pyrite TiO2; HSE06; computed E_g^dir 3.27 eV [expt.: TiO2 (anatase, I41/amd): smallest direct gap 3.98 eV (experiment quoted from earlier work)]
TlHgBr3 (Pnma); r²SCAN+rVV10; computed E_g 1.48 eV
BaMnS2 (Pnma); r²SCAN; total magnetic moment per atom 0.00 μ_B/atom
Mg3ZnS4 (P-43m); HSE06; computed E_g^dir 4.10 eV
SrBi2O6 (P-31m); HSE06; computed E_g^dir 2.95 eV; computed SOC-corrected band gap 2.84 eV [expt.: optical gap 2.0 eV (diffuse reflectance)]
Eu2Pd5AuH (Amm2); r²SCAN; calculated density 11.33 g cm⁻³; ΔE vs. competing phases 31 meV atom⁻¹; cohesion energy 4.00 eV per atom; DOS at the Fermi level 1.06 per eV per atom
CaMn(CO3)2 (R-3); r²SCAN+U; cell volume per atom 11.2 Å³/atom
Sr2FeO3F (P4/mmm); r²SCAN+U; computed E_g 2.60 eV
KTlF4 (P4/mmm); HSE06; computed E_g^dir 4.09 eV
Fe4SiO5(PO4)F (C2); r²SCAN+U; computed E_g^dir 0.99 eV
LiBF4 (C222_1); r²SCAN; cell volume per atom 12.9 Å³/atom [expt.: LiBF4 (P3121): volume 12.67 Å³/atom (200 K, diffraction)]
Li2AgLuCl6 (C2); r²SCAN; total magnetic moment per atom 0.00 μ_B/atom